Computed values

Task: estimate the r²SCAN result for orthorhombic Mo₃Ru₅ (Pmm2) ((001)-plane biaxial strain: -3%).
Answer: first-shell Mo bond distance (max.) 2.807 Å and out-of-plane strain ε_⊥ for the (001) orientation 2.871 %

Task: estimate the PET-OMat-S (machine-learned potential) result for TaTiN2 (Imm2) (+2% biaxial strain in the (010) plane).
Answer: strain energy E_s 16.63 meV/atom and mean in-plane stress (negative in compression) 12.47 GPa

Q: What does PBEsol give for pre-perovskite PbTiO3 (I4/m) (+3% biaxial strain in the (001) plane, other dimensions held)?
A: The average nearest-neighbour interatomic distance is 1.921 Å, the distance from titanium to the closest atom in its first coordination shell is 1.776 Å and the first-shell Ti bond distance (max.) is 1.953 Å.

Task: estimate the LDA result for orthorhombic PtAgCu (Imm2) (external pressure of 3 GPa).
Answer: density of states within about 0.2 eV of the Fermi energy 0.384 states/eV per atom and mean Fermi speed 7.043 10⁵ m/s

Q: What does PBEsol give for monoclinic PdNi₂ (C2/c)?
A: The magnetic moment per atom is 0.6 μB/atom.

Q: What does PBE+D3(BJ) give for trigonal Ta₃VS₈ (P3m1)?
A: The ρ_calc is 6.568 g/cc, the average nearest-neighbour interatomic distance is 2.438 Å, the cell length a is 3.270 Å, the unit-cell parameter c is 23.21 Å and the average nearest-neighbor distance at the 3-coordinate S site is 2.438 Å.

Q: What does PBE give for tetragonal CdCoO₂ (P4̄m2) (remark: not the ground state)?
A: The theoretical energy band gap is 0.0 eV.

Q: What does PBEsol give for Nb₂CIn MAX phase?
A: The formation energy is -0.5 eV per atom.

Task: estimate the PBE result for tetragonal BaNi₂PAs (P4mm).
Answer: volume per atom 19 A^3/atom

Task: estimate the PBE result for trigonal Al₅InSb₆ (P31m) ((0001)-plane biaxial strain: +2%).
Answer: theoretical lowest direct bandgap 0.551 eV

Task: estimate the r²SCAN result for tetragonal NbO₂ (niobium dioxide) (I4₁/amd) ((001)-plane biaxial strain: -1.5%).
Answer: volume per atom 12 A^3/atom
In the lab, unstrained NbO2 (I41/a) shows a volume of 11.68 Å³/atom (diffraction).

Task: estimate the revTPSS result for monoclinic NaCrO₂ (sodium chromite) (C2/m).
Answer: directionally averaged hole effective mass (harmonic mean) 2.464 m_0 and largest local spin magnetic moment μ_spin 2.748 μ_B

Q: What does PBEsol give for Al3NAs2 (I-4m2)?
A: The ρ_calc is 3.829 g/cc, the average nearest-neighbour interatomic distance is 2.213 Å, the cell length a is 3.741 Å, the unit-cell parameter c is 15.17 Å and the average nearest-neighbor distance at the 4-coordinate N site is 2.030 Å.

Task: estimate the r²SCAN result for cubic CuNb (Pm3̄m) (remark: doubtful: it includes the strain energy of another functional's geometry).
Answer: formation energy 0.2 eV per atom

Q: What does PBE give for orthorhombic CaMgF₄ (Pmn2₁)?
A: The ρ_calc is 3.338 g/cc, the average nearest-neighbour interatomic distance is 2.118 Å, the cell length a is 3.569 Å, the cell parameter along the b axis is 5.813 Å, the unit-cell parameter c is 6.732 Å and the average nearest-neighbor distance at the 9-coordinate Ca site is 2.413 Å.

Task: estimate the PBE result for rhombohedral BiIn₃O₆ (R3).
Answer: effective mass of electrons 0.88 m_0

Q: What does PBEsol give for orthorhombic CoAuSn₈ (C222)?
A: The cell length a is 6.404 Å, the cell parameter along the b axis is 11.35 Å, the unit-cell parameter c is 6.356 Å, the ρ_calc is 8.664 g/cc and the average nearest-neighbour interatomic distance is 2.684 Å.

Q: What does PBEsol give for rhombohedral NaTaO₃ (sodium tantalate) (R3̄)?
A: The theoretical energy band gap is 4.6 eV.
Measurements on NaTaO3 (orthorhombic perovskite, Pnma) find a band gap of 4.0 eV.

Q: What does PET-OMat-S (machine-learned potential) give for hexagonal Au₃Ag₃Ga₂ (P6̄m2)?
A: The formation energy is -0.1 eV per atom.

Q: What does LDA (VWN) give for cubic Fe₃Sn (Pm3̄m)?
A: The magnetic moment per atom is 1.6 μB/atom.
In the lab, Fe3Sn (P63/mmc) shows a saturation moment per atom of 1.7 μB (single crystal, 2 K, SQUID magnetometry).

Task: estimate the PBE+D3(BJ) result for rhombohedral BiSb₃SeTe₅ (R3m) (+1.5% uniaxial deformation along [11̄00]).
Answer: volume per atom 31 A^3/atom

Q: What does revTPSS give for hexagonal KCaCO₃F (P6̄m2) ((0001)-plane biaxial strain: +2%, cell clamped out of plane) (remark: doubtful)?
A: The directionally averaged hole effective mass (harmonic mean) is 1.614 m_0.

Task: estimate the PBEsol result for Pd2Au3Ag (C2/m) (+0.5% biaxial strain in the (001) plane).
Answer: density of states within about 0.2 eV of the Fermi energy 0.342 states/eV per atom, strain energy E_s 0.686 meV/atom and mean in-plane stress (negative in compression) 1.192 GPa

Q: What does LDA give for monoclinic MgCaCl₂Br₂ (Cm)?
A: The volume per atom is 25 A^3/atom.

Task: estimate the PBE result for CdGeBi2 (P-4m2) (remark: doubtful).
Answer: mean Fermi speed 6.199 10⁵ m/s

Task: estimate the LDA result for monoclinic InGa₅P₃As₃ (Cm) ((001)-plane biaxial strain: -2.25%).
Answer: effective mass of electrons 0.10 m_0

Q: What does PBEsol give for AuCd-type MoIr (+2% uniaxial deformation along [010])?
A: The density of states within about 0.2 eV of the Fermi energy is 0.679 states/eV per atom, the mean Fermi speed is 5.616 10⁵ m/s, the strain energy E_s is 9.870 meV/atom and the tension-positive uniaxial stress is 10.47 GPa.

Q: What does LDA give for hexagonal MgS (magnesium sulfide) (P6₃mc) ((0001)-plane biaxial strain: -2%)?
A: The volume per atom is 22 A^3/atom.
In the lab, unstrained MgS (Fm-3m) shows a volume of 17.61 Å³/atom (diffraction).

Task: estimate the PBE result for TaVN2 (P3m1) (-2% biaxial strain in the (0001) plane).
Answer: out-of-plane strain ε_⊥ for the (0001) orientation 1.563 %

Q: What does r²SCAN give for GeSnN2 (R-3m)?
A: The volume per atom is 13 A^3/atom.

Q: What does rVV10 give for monoclinic Sc₇InN₈ (C2/m) (+2.25% uniaxial deformation along [010])?
A: The theoretical energy band gap is 0.5 eV.

Q: What does WC give for Nb (Fm-3m) (remark: doubtful: the cell is unstable against strain in DFT)?
A: The c11 is -19.76 GPa, the c12 is 278.1 GPa and the c44 is -61.10 GPa.